First-principles data

Compound; Space group; Method; Remark; Magnetization M [Bohr magnetons per atom]; lab value
LaMg3Ru intermetallic; P21/m, No. 11; r2SCAN; -; 0.00; -
La2HfSe5; Pnma; r2SCAN; -; 0.00; -
smithsonite (ZnCO3); R-3c; r2SCAN+rVV10; -; 0.00; -
Li2HfN2; P-3m1; r2SCAN; -; 0.00; -
beta-sodium metagallate; -; HSE06; -; 0.00; -
YCu2O4 (yttrium copper oxide); C2/c, No. 15; r2SCAN+U; -; 0.00; -
Tm3N2 (thulium nitride); P-3m1, No. 164; r2SCAN+rVV10; 4f moments left out; 0.00; -
LiRh2Sb (lithium rhodium antimonide); Fm-3m, No. 225; r2SCAN; -; 0.00; -
BaGeTeO6; P-6c2, No. 188; r2SCAN+rVV10; -; 0.00; -
Ti6ON2; P-31m, No. 162; r2SCAN+rVV10; -; 0.00; -
MgV4O10 (magnesium vanadium oxide); P-1, No. 2; r2SCAN; the magnetic order is undecided; 0.13; -
DyY2Ni intermetallic; Pnma, No. 62; r2SCAN; 4f moments left out; 0.17; -
Sr2CoGe2O7; P-421m, No. 113; r2SCAN+U; -; 0.00; saturation moment per atom 0.275 μB (in a saturating field, along c, 1.4 K, pulsed-field magnetization)
Ca2CoTeO6; P21/c, No. 14; r2SCAN+U; -; 0.00; -
silver bichromate (Ag2Cr2O7); P-1, No. 2; r2SCAN; -; 0.00; -
Y2AlS; Cmcm; r2SCAN; -; 0.00; -